Formula & Symmetry & Case & experimental value & Theory & Remark & Ionization potential [eV] \\
\hline
indium phosphide(110) surface & - & film thickness 10.5 Å & ionisation energy 5.85 eV ((110) face, photoemission) & PBE & - & 5.2 \\
Na3PS4 & I-43m & (001) surface, 17.3 Å film & - & PBEsol & - & 5.7 \\
germanium phosphide & C2/m, monoclinic & 2D slab, thickness of 2 layers & - & PBE+D3(BJ) & - & 4.9 \\
β-silicon nitride(0001) surface & - & film thickness 4.4 Å & - & HSE06@PBE & - & 6.7 \\
gallium antimonide & - & film, in (110) orientation,, ca. 9 Å thick, outermost antimony exchanged for phosphorus & - & revPBE & - & 4.7 \\
3R-molybdenum diselenide & - & 2D slab, 1 layer thick & - & LDA & - & 5.4 \\
HfSSe & - & 2D slab & - & PBE & doubtful & 5.9 \\
GeSc2Se2Te2(100) surface & Imm2, orthorhombic & film thickness 11.2 Å & - & PBE & - & 4.6 \\